Simulation summary

Q: What does HSE06 hybrid DFT give for ScTlGeCl6 [P312]?
A: The ΔE_f is -1.57 eV atom⁻¹.

Task: estimate the DFT (PBEsol) result for intermetallic TaIr2 [Cmmm].
Answer: ΔE_f -0.66 eV atom⁻¹

Task: estimate the PET-OMAD-S+D3(BJ) (machine-learned potential) result for CuBiTe3 (copper bismuth telluride) [Cmc21].
Answer: ΔE_f 0.01 eV atom⁻¹

Task: estimate the DFT (PBEsol) result for Y2ScIrGa3Ge2 [Amm2].
Answer: ΔE_f -0.86 eV atom⁻¹

Q: What does DFT-LDA give for Ti2Si (titanium silicide) [P63/mmc] (remark: doubtful: it includes the strain energy of another functional's geometry)?
A: The ΔE_f is -0.69 eV atom⁻¹.

Task: estimate the rMS-RPBEl result for Ta3Te2 (tantalum telluride) [I4/mmm] (remark: doubtful: it includes the strain energy of another functional's geometry).
Answer: ΔE_f -0.25 eV atom⁻¹

Task: estimate the r2SCAN meta-GGA result for Cs2CeI3Br3 [P1].
Answer: ΔE_f -1.93 eV atom⁻¹

Task: estimate the r2SCAN meta-GGA result for MgHg2Se3 (magnesium mercury selenide) [Imm2].
Answer: ΔE_f -0.65 eV atom⁻¹

Q: What does DFT (PBEsol) give for Mg2Cd2Te3S [Cm]?
A: The ΔE_f is -0.68 eV atom⁻¹.

Q: What does rVV10 give for Zr2TaS5Te [Cm]?
A: The ΔE_f is -1.33 eV atom⁻¹.

Q: What does WC give for Cs2K2CdAsP [R3m]?
A: The ΔE_f is -0.47 eV atom⁻¹.

Task: estimate the DFT (PBEsol) result for Z phase (TaCrN).
Answer: ΔE_f -0.91 eV atom⁻¹

Task: estimate the PET-MAD-S 1.6 (machine-learned potential) result for Ti2TaSi2 [P4/mbm].
Answer: ΔE_f -0.79 eV atom⁻¹

Task: estimate the HSE06 hybrid DFT result for BaNbP2O8 [P-3m1].
Answer: ΔE_f -2.64 eV atom⁻¹

Task: estimate the rVV10 result for VB2F8 [C2/m].
Answer: ΔE_f -2.77 eV atom⁻¹

Task: estimate the DFT (PBEsol) result for Ba3TaN3 (barium tantalum nitride) [Cmcm].
Answer: ΔE_f -0.90 eV atom⁻¹

Q: What does r2SCAN meta-GGA give for intermetallic NiAg7Au4In4 [P-43m]?
A: The ΔE_f is -0.05 eV atom⁻¹.

Task: estimate the LAK result for SnSi6C7 [R3].
Answer: ΔE_f -0.11 eV atom⁻¹

Task: estimate the DFT (PBEsol) result for intermetallic Mg2Pd8Zn [P4/mmm].
Answer: ΔE_f -0.35 eV atom⁻¹

Q: What does r2SCAN meta-GGA give for BaMgS2 (barium magnesium sulfide) [Pmmn]?
A: The ΔE_f is -2.05 eV atom⁻¹.

Q: What does DFT (PBEsol) give for ordered Rb0.5K0.5AgCl3 [P-1]?
A: The ΔE_f is -1.06 eV atom⁻¹.

Q: What does r2SCAN meta-GGA give for intermetallic Sc6Pd2GaSn3 [I4mm]?
A: The ΔE_f is -0.70 eV atom⁻¹.

Task: estimate the PET-MAD-S 1.6 (machine-learned potential) result for intermetallic Mg2ZrRh [P4mm] (remark: doubtful: it relaxed to a cell whose proportions differ from the given one's by over 8%).
Answer: ΔE_f -0.39 eV atom⁻¹

Task: estimate the DFT (PBEsol) result for BaAl2O4 (barium aluminate) [C2].
Answer: ΔE_f -3.13 eV atom⁻¹
In the lab, BaAl2O4 (P63) shows a formation enthalpy of -2324 kJ/mol (298 K, Kubaschewski's thermochemical tables).